{"formula": "Ba3Sr3Zn2In", "sg": "P-62m", "xc": "r2SCAN meta-GGA", "enthalpy of formation [eV atom⁻¹]": -0.21}
{"formula": "Y4Ga2Sn5", "sg": "P2/m", "xc": "r2SCAN meta-GGA", "enthalpy of formation [eV atom⁻¹]": -0.68}
{"formula": "Sc4CCl6", "sg": "Pbam, #55", "xc": "r2SCAN meta-GGA", "enthalpy of formation [eV atom⁻¹]": -2.10}
{"formula": "Ni2AgAsO6", "sg": "R3, #146", "xc": "r²SCAN+U", "enthalpy of formation [eV atom⁻¹]": -0.99}
{"formula": "C10H8N4I4", "sg": "P-1, #2", "xc": "r²SCAN+rVV10", "enthalpy of formation [eV atom⁻¹]": 0.08}
{"formula": "Al5Y3S12", "sg": "Ia-3d, #230", "xc": "r2SCAN meta-GGA", "enthalpy of formation [eV atom⁻¹]": -1.69}
{"formula": "RbKNa2Se2", "sg": "P4mm", "xc": "r²SCAN+rVV10", "enthalpy of formation [eV atom⁻¹]": -1.30}
{"formula": "celecoxib form III (C17H14F3N3O2S)", "xc": "r²SCAN+rVV10", "enthalpy of formation [eV atom⁻¹]": -0.27}
{"formula": "Remeika phase Sn13Ir4Ca3", "xc": "r2SCAN meta-GGA", "enthalpy of formation [eV atom⁻¹]": -0.44}
{"formula": "Sn2Ir2Ca", "sg": "P4/nmm, #129", "xc": "r2SCAN meta-GGA", "enthalpy of formation [eV atom⁻¹]": -0.50}
{"formula": "SrMgRu2Ge2", "sg": "P4mm", "xc": "r2SCAN meta-GGA", "enthalpy of formation [eV atom⁻¹]": -0.43}
{"formula": "AmCsTe4", "sg": "P4/nbm, #125", "xc": "r²SCAN+rVV10", "enthalpy of formation [eV atom⁻¹]": -1.01}
{"formula": "NiKCsI4", "sg": "P2_1/m, #11", "xc": "r²SCAN+U+rVV10", "enthalpy of formation [eV atom⁻¹]": -1.09}
{"formula": "Ga2CoTi8", "sg": "Immm, #71", "xc": "r2SCAN meta-GGA", "enthalpy of formation [eV atom⁻¹]": -0.25}
{"formula": "Pu2CaKBr8", "sg": "P2/m, #10", "xc": "r²SCAN+U", "enthalpy of formation [eV atom⁻¹]": -2.05}
{"formula": "UAg2CaS4", "sg": "Cm, #8", "xc": "r2SCAN meta-GGA", "enthalpy of formation [eV atom⁻¹]": -1.32}
{"formula": "Mg5Zr", "sg": "P-1", "xc": "r2SCAN meta-GGA", "enthalpy of formation [eV atom⁻¹]": 0.04}
{"formula": "ErCoIn5", "sg": "P4/mmm", "xc": "r2SCAN meta-GGA", "enthalpy of formation [eV atom⁻¹]": -0.29}
{"formula": "ThAuKTe3", "sg": "Cmcm, #63", "xc": "r²SCAN+rVV10", "enthalpy of formation [eV atom⁻¹]": -1.15}
{"formula": "Ir3CoLa8", "sg": "R-3m, #166", "xc": "r²SCAN+rVV10", "enthalpy of formation [eV atom⁻¹]": -0.45}
{"formula": "In5AgTe8", "sg": "F-43m, #216", "lab value": "In5AgTe8 (P-42m): formation enthalpy -507.1 kJ/mol (powder, 298 K, solid-state EMF at 420-489 K)", "xc": "r²SCAN+rVV10", "enthalpy of formation [eV atom⁻¹]": -0.34}
{"formula": "Yb4Ge3Si", "sg": "Pmm2, #25", "xc": "r2SCAN meta-GGA", "enthalpy of formation [eV atom⁻¹]": -0.80}
{"formula": "C15H16N2O6", "sg": "P21", "xc": "r²SCAN+rVV10", "enthalpy of formation [eV atom⁻¹]": -0.26}
{"formula": "Tl3IBr4", "sg": "Pmmn", "xc": "r²SCAN+rVV10", "enthalpy of formation [eV atom⁻¹]": -0.63}